Q: What does DFT (PBEsol) give for HfTa<sub>2</sub>Nb<sub>2</sub>N<sub>5</sub> (hafnium tantalum niobium nitride) (I4mm, tetragonal) (-0.8% biaxial strain parallel to (001))?
A: The V/N is 10.6 Å^3/atom.

Task: estimate the PBE+U result for NaFeZn3F9 (P-6c2).
Answer: V/N 14.7 Å^3/atom

Q: What does DFT-LDA give for GaAlAsSb (P3m1, trigonal) (-1.6% uniaxial deformation along [0001])?
A: The V/N is 24.8 Å^3/atom.

Task: estimate the DFT (PBEsol) result for Ba<sub>2</sub>NiWO<sub>6</sub> (barium nickel tungsten oxide) (Fm-3m, cubic).
Answer: V/N 12.8 Å^3/atom
Experiment gives it a volume of 13.11 Å³/atom (diffraction).

Q: What does PET-OMAD-S (machine-learned potential) give for Ti2V2CN (C2/m) (+1% biaxial strain in the (001) plane)?
A: The V/N is 11.6 Å^3/atom.

Q: What does PET-OMat-S (machine-learned potential) give for Cd2Mn2SeTe3 (P3m1) (+1% uniaxial strain along [1-100])?
A: The V/N is 25.6 Å^3/atom.

Task: estimate the TPSS result for intermetallic Zr<sub>10</sub>AlPb<sub>6</sub>Sn (P-31m, trigonal).
Answer: V/N 22.5 Å^3/atom

Task: estimate the PET-OMat-S (machine-learned potential) result for Pt2Pd3RuSi3 (Pm).
Answer: V/N 14.6 Å^3/atom